When YNbO4 (C2/c) is measured, the band gap is 4.1 eV (powder, absorption edge and luminescence excitation). With r2SCANh, we obtain for T-YNbO₄ a calculated electronic band gap of 5.33 eV.